Computed values

r2SCAN+rVV10 gives CrSe2 (No. 164) an average volume per atom of 20.2 Å³ per atom.

r²SCAN predicts that PbV2O6 (No. 12) has an average volume per atom of 13.1 Å³ per atom.

r²SCAN predicts that K9Pb (No. 187) has an average volume per atom of 71.8 Å³ per atom.

HSE06 predicts that KAlO2 (No. 122) has an average volume per atom of 14.5 Å³ per atom. Measurements on KAlO2 (Pbca) find a volume of 14.35 Å³/atom (diffraction).